Hf₂Ge in I4/mcm
functional: AM05
computed E_gap: 0.00 eV
experimental value: band gap 0 eV (metallic, no gap)

BaMg2As2O8 in R-3, at 1.5 GPa
functional: DD-r2SCANH
computed E_gap: 7.68 eV

CO₂ in R3̄m, at 6 GPa
functional: LDA
computed E_gap: 6.53 eV

rock-salt AlN
functional: TPSSh
computed E_gap: 5.79 eV
experimental value: AlN (P63mc): band gap 6.0 eV (direct)

InY₂ in P6₃/mmc, +2.4% uniaxial strain along [1-100], other dimensions held
functional: LDA
computed E_gap: 0.00 eV

RbInW2O8 in P-3m1
functional: GW (G0W0@r2SCAN)
computed E_gap: 6.91 eV

Al₂InP₂Sb in Cm, +2.4% uniaxial strain along [100]
functional: LDA (VWN)
computed E_gap: 0.86 eV

ThSe2Cl2 in C2/m, +3% biaxial strain in the (001) plane, other dimensions held
functional: DD-r2SCANH
computed E_gap: 2.80 eV